Simulation summary

| crystal | symmetry | system | method | remark | result | experimental value |
|---|---|---|---|---|---|---|
| HfMgN2 | R-3m, No. 166 | - | r²SCAN | - | high-frequency dielectric constant ε∞ (r2SCAN) 7.19 | - |
| SrCuMg14O16 | Pmmm | - | r²SCAN+U | - | magnetic moment per atom 0.00 μ_B/atom | - |
| CdAg2GeTe4 | I-42m, No. 121 | temperature: 300 | Boltzmann equation in PET-MAD, on a structure that the potential relaxed and DFT didn't | - | average phonon broadening relative to mode frequency at 300 K from the BTE with a machine-learning force field 4.47 %; proportion of lattice thermal conductivity due to interband phonon tunnelling at 300 K (Boltzmann transport, machine-learned interatomic potential) 6.60 %; proportion of heat-carrying phonon scattering due to 4-phonon interactions at 300 K (Peierls-Boltzmann equation, machine-learning force field) 21.8 %; mean free path above which phonons carry half of the heat at 300 K (Boltzmann transport, machine-learned potential) 64.9 nm | - |
| β-ditantalum hydride | - | - | r²SCAN | - | volumetric mass density 15.58 g/cm³; energy above the convex hull of competing phases -17 meV/atom; cohesive energy 6.27 eV per atom; N(EF) 0.48 per eV per atom | - |
| Ga9Ru3Y2 | Cmcm, No. 63 | - | r²SCAN | - | magnetic moment per atom 0.00 μ_B/atom | - |
| Cs2LiIrC6N6 | Fm-3m, No. 225 | - | r²SCAN | - | V/N 19.2 Å3/atom | volume 19.25 Å³/atom (diffraction) |
| beryllium telluride | F-43m, No. 216 | temperature: 300 | HSE06 | - | phonon thermal conductivity in the direction of highest conductivity at 300 K from HSE06 Boltzmann transport calculations 87.15 W/(m·K); average lattice thermal conductivity without isotope scattering at 300 K from the Boltzmann transport equation using HSE06 189.26 W/(m·K); four-phonon scattering fraction for heat-carrying phonons at 300 K (BTE, HSE06) 10.4 %; HSE06 BTE mean free path Λ50 at 50% thermal conductivity accumulation at 300 K 186.2 nm; 300 K lattice thermal conductivity (LTC) along a from the Peierls–Boltzmann equation using HSE06 87.15 W/(m·K); κ_lat along the b axis at 300 K from the phonon Boltzmann equation in HSE06 87.15 W/(m·K) | - |
| Hf3NaN4 | P6_3/mmc, No. 194 | - | G₀W₀@r²SCAN | - | G0W0 quasiparticle lifetime of electrons 2 eV above the Fermi level 4.2 fs; G₀W₀ IMFP for 2 eV electrons 1.9 nm; G₀W₀ IMFP for 5 eV electrons 0.66 nm | - |
| HfTe4 | P4/mcc, No. 124 | - | Boltzmann equation in r²SCAN+rVV10 | - | fractional contribution of intermode tunnelling to κph at T = 300 K from the phonon Boltzmann equation in r2SCAN 2.00 %; mean relative phonon linewidth at 300 K (BTE, r2SCAN) 1.10 % | - |
| Ca2InGe2 | P4/mbm | - | PBEsol | - | bulk modulus 51 GPa | - |
| VLaN3 | C2/m, No. 12 | - | DD-r²SCANH with spin-orbit coupling | - | DD-r²SCANH Eg(min. direct) − Eg(fundamental) 0.20 eV | - |
| GeVO4 | I4_1/amd, No. 141 | - | HSE06 | - | calculated energy gap 2.25 eV | - |
| calcite-type FeBO3 | R-3c | - | HSE06 | - | V/N 8.9 Å3/atom | volume 8.95 Å³/atom (diffraction) |
| CdMg5O6 | P-3m1, No. 164 | temperature: 900, bands: hse06, carriers: electrons, doping: 19 | r²SCAN's bands fitted to HSE06's (with spin-orbit coupling) | - | Eg used (HSE06+SOC) 4.10 eV | - |
| V2MgO5 | Cmcm, No. 63 | - | r²SCAN+U, with HSE06's ε∞ | - | top of the phonon spectrum at Γ with the LO–TO correction applied 1091 cm-1; zero-frequency birefringence 0.53 | - |
| SnMg2S4 | Pnma, No. 62 | - | r²SCAN+rVV10 | - | enthalpy of formation -1.18 eV per atom | - |
| ZnLu2Se4 | Fd-3m, No. 227 | - | r²SCAN | - | magnetic moment per atom 0.00 μ_B/atom | - |
| Ag2CdSiTe3Se | Cm | - | r²SCAN | - | high-frequency dielectric constant ε∞ (r2SCAN) 8.81 | - |
| Sn2Be2SbP3 | C2, No. 5 | - | r²SCANh | - | magnetic moment per atom 0.00 μ_B/atom | - |
| Ir2CaP2 | P3_221, No. 154 | temperature: 600, carriers: electrons, doping: 19 | r²SCAN | - | electron drift mobility along the second-best axis at T = 600 K from AMSET 26 cm2/V·s; fraction of electron scattering due to polar phonons in the pure crystal at 600 K 80 %; intrinsic electron–polar-phonon scattering rate at 600 K 44.4 per ps; electron drift mobility μ computed using AMSET at a carrier density of 10¹⁹ cm⁻³ and 600 K 26 cm2/V·s; n-type electrical conductivity from AMSET at a carrier density of 10¹⁹ cm⁻³ and T = 600 K 85 S/cm; (S²σ)_max along the best-performing axis (n-type, T = 600 K, AMSET) 98.9 μW/(cm K²) | - |
| Fe2CuLi3O6 | C2/m, No. 12 | - | r²SCAN+U | without scattering by spins | κL along a at 300 K (BTE, r2SCAN+U) 6.69 W/(m·K); κ_lat,b (300 K, BTE, r²SCAN+U) 11.46 W/(m·K); lattice thermal conductivity along the c axis at 300 K (BTE, r2SCAN+U) 5.86 W/(m·K); maximum directional κL at 300 K from the r2SCAN+U phonon Boltzmann transport equation 11.46 W/(m·K); average κL at 300 K without isotope scattering (r2SCAN+U, phonon BTE) 8.45 W/(m·K) | - |
| Bi2CdBa | I4/mmm, No. 139 | - | r²SCAN | - | bulk modulus 34 GPa | - |
| Be3ZnTe4 | P-43m, No. 215 | - | r²SCAN+rVV10 | - | V/N 23.8 Å3/atom | - |
| BeGeAs2 | I-42d, No. 122 | (110)-oriented surface | r²SCAN | - | surface formation energy 0.92 J m-2 | - |